Simulation summary

| compound | space group | system | experiment | theory | remark | result |
|---|---|---|---|---|---|---|
| Nb3WO8 | Cmmm | at 3 GPa | - | optB88-vdW | - | density of states within about 0.4 eV of the Fermi level 0.448 states/eV per atom |
| GaNbO4 | I-4m2 | - | GaNbO4 (C2): volume = 12.59 Å³/atom (diffraction) | MACE-MPA-0 (machine-learned potential) | - | volume 13 Å³ per atom |
| Cd1 Hg1 S4 Zn2 | P3m1, No. 156 | P3m1 ordered phase, 30% dissimilar pairs | - | Stillinger-Weber (force field) | - | volume 22 Å³ per atom |
| Al4 P3 Sb1 | R3m, No. 160 | -2% uniaxial deformation along [0001] | - | DFT-PBE | doubtful: the gap is so narrow that the bands may be inverted | mean electron effective mass 0.35 electron masses |